DFT results

Calculations on orthorhombic Zn<sub>2</sub>NCl (Pna2<sub>1</sub>) with r2SCAN+rVV10 yield a magnetic moment of 0.00 μ_B/atom.

With HSE06+D3, we obtain for monoclinic chromium tantalum oxide Cr<sub>2</sub>TaO<sub>6</sub> (P2<sub>1</sub>) a magnetic moment of 0.00 μ_B/atom.

With r2SCAN, we obtain for cubic perovskite VPbO<sub>3</sub> a magnetic moment of 0.20 μ_B/atom.

Calculations on monoclinic vanadium fluoride V<sub>2</sub>F<sub>5</sub> (C2) with r2SCAN+U yield a calculated density of 3.86 g/cm³, an E<sub>compound</sub> − E<sub>competing</sub> phases of 25 meV atom⁻¹ and a N(E<sub>F</sub>) of 0.22 per eV per atom.

With HSE06, we obtain for monoclinic thallium iridium selenide TlIr<sub>5</sub>Se<sub>8</sub> (C2/m) a calculated direct band gap of 0.85 eV.

With r2SCAN+U, we obtain for monoclinic manganese aluminum fluoride MnAlF<sub>5</sub> (C2/c) a formation enthalpy of -3.47 eV atom⁻¹.

With PBE, we obtain for CsNpO4 (P4/mmm) a magnetic moment of 0.00 μ_B/atom.

Experimentally, MnBi (NiAs type, P63/mmc) has a saturation magnetisation of 0.77 T (300 K). Experimentally, MnBi (P63/mmc) has an ordered moment of 3.5 μB (single crystal, for Mn, 300 K, single-crystal neutron diffraction). With r2SCAN, we obtain for tetragonal MnBi (manganese bismuth) (P4/nmm) a largest atomic magnetic moment of 4.23 μB, a saturation magnetization of 0.79 T, a Fermi-level spin polarization magnitude of 100 % and an energy gain of the FM state over the most stable alternative spin configuration of 11 meV per magnetic atom.

Calculations on YWB4 (Cmmm) with PBE yield a mean atomic volume of 10.6 A^3/atom.

With r2SCAN, we obtain for Cs2KAgCl6 (Fm-3m) a formation enthalpy of -1.53 eV atom⁻¹.

In the lab, CaBa2TeO6 (Fm-3m) shows a density of 6.04 g/cm³ (perovskite-type, X-ray density). With r2SCAN, we obtain for cubic CaBa<sub>2</sub>TeO<sub>6</sub> (Fm-3m) a calculated density of 6.01 g/cm³, an E<sub>compound</sub> − E<sub>competing</sub> phases of -93 meV atom⁻¹ and an atomization energy per atom of 5.18 eV atom⁻¹.

With PBE, we obtain for tetragonal Pd-In compound Pd<sub>9</sub>In (P4/mmm) a mean atomic volume of 15.8 A^3/atom.